Simulation summary

According to PET-OMAD-S (machine-learned potential), MoCuZn (P4mm) (remark: without LO-TO splitting) has a highest Γ-point phonon frequency of 242 cm-1.
According to PET-OMat-S (machine-learned potential), D019 Ti3In (P63/mmc) has a ΔEf of -0.1 eV/atom.
At the PBEsol+U level, Sr₂TiO₃F₂ (P4/nmm, no. 129) shows a theoretical Eg of 2.6 eV. Measurements on Sr2TiO3F2 (P4/nmm) find a band gap of 3.36 eV (powder, 295 K, diffuse reflectance).
At the MACE-MPA-0 (machine-learned potential) level, Na2LiSb (F-43m) shows a K0 of 29 GPa.
At the DFT (PBEsol) level, Li₂Ba₂PAs (P6̄m2, no. 187) shows an elastic modulus C13 of 25.27 GPa, an elastic modulus C33 of 62.74 GPa, an elastic modulus C44 of 32.13 GPa, a Poisson's ratio from the Hill-averaged bulk and shear moduli of 0.206, a polycrystalline longitudinal sound velocity of 4.349 km/s and a transverse acoustic velocity vT in polycrystalline form of 2.646 km/s.
At the DFT (PBEsol) level, LaCuO₂ (P6₃/mmc, no. 194) shows a cell volume per atom of 18 Å3/atom. Experiment gives LaCuO2 (R-3m) a volume of 18.10 Å³/atom (diffraction).
According to DFT (PBEsol), ordered MgS₀.₂Te₀.₈ (I4̄m2, no. 119) has a K0 of 39 GPa.
According to r2SCAN meta-GGA, CdSnGeZnO4 (Pm) has a hole conductivity effective mass (directional harmonic mean) of 0.680 m0 and a maximum zone-centre vibrational frequency of the computational cell of 617.0 cm-1.